DFT results

Zn3S2Se (space group R3m)
functional: r²SCAN+SOC
formation energy: -0.93 eV/atom

Sr2RhAl (space group R3m)
functional: r²SCAN
elastic Debye temperature: 159.1 K

Zr4CdC2As (space group P-6m2)
functional: SevenNet-0 (machine-learned potential)
volume: 17.7 Å³/atom

WNbSeTe3 (space group P3m1), +2.25% shear strain between [1-100] and [11-20]
functional: vdW-DF-cx
calculated band gap: 0.00 eV

ZrCoSi (space group P6_3mc)
functional: PET-OMat-S (machine-learned potential)
remark: without LO-TO splitting
highest zone-center phonon frequency: 360 cm-1

Ta5V4Co (space group P4/mmm), keeping the Ta5Mn4Co lattice
functional: OFR2
density of states within about 0.2 eV of the Fermi level: 1.193 states/eV per atom

CO2 (space group P42/mnm), at 0.5 GPa
functional: r²SCAN+D3(BJ)
remark: without LO-TO splitting
highest zone-center phonon frequency: 2372 cm-1
experiment: CO2 (alpha-CO2 (cubic), Pa-3): highest zone-centre phonon 2344 cm⁻¹ (film, 65 K, infrared transmission spectroscopy)

Ca4Sn2S3O5 (space group Pm), +1% biaxial strain in the (001) plane, other dimensions held
functional: r²SCAN
energy relative to the unstrained cell: 1.813 meV/atom
mean in-plane stress, positive in tension: 1.889 GPa